Within revTPSS, fluorite-type CoSi₂ (#225) is found to have an average volume per atom of 12.4 Å3/atom. In experiments on it, the volume is 12.87 Å³/atom (diffraction).
Within PBE+D3, orthoferrite FeO₃Sm (#62) is found to have an average volume per atom of 11.7 Å3/atom. Experiment gives it a volume of 11.63 Å³/atom (diffraction).
Within r2SCAN0, Pt₂Al₃ intermetallic (#164) is found to have an average volume per atom of 15.7 Å3/atom.
Eu (#229) was studied in r2SCAN+D4, where its average volume per atom equals 42.7 Å3/atom.
Within HSE06, alpha-AuTi is found to have an average volume per atom of 16.7 Å3/atom. In experiments on AuTi (Pm-3m), the volume is 17.23 Å³/atom (diffraction).
Within BLYP, cubic Na₂O₄W is found to have an average volume per atom of 14.4 Å3/atom. Experimentally, it has a volume of 13.59 Å³/atom (298 K, diffraction).
Within vdW-DF-cx, C₂K₂MgO₆ (#166) is found to have an average volume per atom of 12.1 Å3/atom.
Within HSE06, rock-salt LaSe (Fm-3m) is found to have an average volume per atom of 28.0 Å3/atom. As measured, LaSe (Fm-3m) has a volume of 27.65 Å³/atom (diffraction).